formula; symmetry; system; measured; theory; result
Hf2O6PbSr; I-42m, #121; at the lattice parameters of SrPbTi2O6; -; PBEsol; theoretical direct band gap 3.487 eV
AsGaInP; Pmm2, #25; -; -; PBE; "a-axis lattice constant 4.111 Å; unit cell dimension b 4.138 Å; unit-cell parameter c 5.880 Å; density ρ 4.821 g/cm^3; average distance from each atom to its closest neighbor 2.486 Å; shortest As–neighbor distance in the first coordination shell 2.497 Å"
FeO2Se2Ta; P2/m, #10; -1.5% strain applied along the [001] axis; -; PBEsol; net spin moment 0.0 μ_B/atom
wurtzite cadmium monosulfide; -; -; band gap = 2.4 eV (greenockite); WC; theoretical direct band gap 1.273 eV
titanium(IV) oxide; P3121, #152; -0.5% strain applied along the [0001] axis; unstrained TiO2 (P42/mnm): volume = 10.41 Å³/atom (diffraction); Buckingham (force field); mean atomic volume 21 Å³/atom
rock-salt ScBi; Fm-3m; +1% uniaxial strain along [111], other dimensions held; -; PET-MAD-S 1.6 (machine-learned potential); "E_strained − E_unstrained 0.489 meV/atom; applied uniaxial stress (σ > 0 for tension) 0.654 GPa"
corundum-type In2O3; R-3c; -; In2O3 (Ia-3): optical gap = 3.75 eV (undoped); PBEsol+D3(BJ); theoretical direct band gap 0.942 eV
Bi2Hg3; Pn-3m, #224; -; -; PBE; "a-axis lattice constant 7.115 Å; density ρ 9.401 g/cm^3; average distance from each atom to its closest neighbor 3.081 Å"
NbMoTe4; Pmma; at 2 GPa; -; rVV10; mean atomic volume 26 Å³/atom
ordered Hf0.5Zr0.5O2; P-4m2, #115; -; -; PBE; CBM effective mass 0.88 m0
BaPbZr2O6; P4/mmm; -1.5% uniaxial strain along [110]; -; PET-OMAD-S (machine-learned potential); mean atomic volume 14 Å³/atom
C2Ge2Si3Zr; P3m1, #156; at 15 GPa; -; PBE; N(E) within ~0.2 eV of EF 0.290 states/eV per atom